Calculated properties

chalcopyrite MgSiP2 / SCAN / theoretical least direct gap 1.62 eV [lab value: band gap = 2.03 eV (chalcopyrite, 298 K, pseudodirect, E perpendicular to c, photoconductivity)]
Cs2Sb (Pnma) / HSEsol / theoretical least direct gap 0.84 eV
Mn3O4 (I41/amd), on the r2SCAN+U structure / hybrid DFT (HSE06) / theoretical least direct gap 2.79 eV
InSb2Se4Br (C2/m) / r2SCAN0 / theoretical least direct gap 2.46 eV [lab value: band gap = 1.35 eV (UV-vis diffuse reflectance)]